Compound, Space group, Functional, V/N [Å³ per atom], expt.
SrCa3Ni, Pnma, r²SCAN, 37, -
CdZn3O4, P3m1, r²SCAN, 13, -
wurtzite magnesium selenide, -, r²SCAN+rVV10, 26, -
Cs2NaScI6, Fm-3m, r²SCAN+rVV10, 42, -
inverse spinel magnesium gallate, Imma, r²SCAN, 10, -
I-Cu2WS4, I-42m, r²SCAN+rVV10, 21, -
Cr2VO6, P42/mnm, r²SCAN, 10, -
ZnN2H4Te, P21, r²SCAN+D4, 13, "volume 13.15 Å³/atom (293 K, diffraction)"
(NO2)PtF6, Cmmm, optB86b-vdW, 13, -
NiAs-type IrSn, P63/mmc, r²SCAN, 19, volume 19.05 Å³/atom (diffraction)
CsSnS3, P-1, HSE06, 33, -
NbVInC, P63mc, r²SCAN, 15, -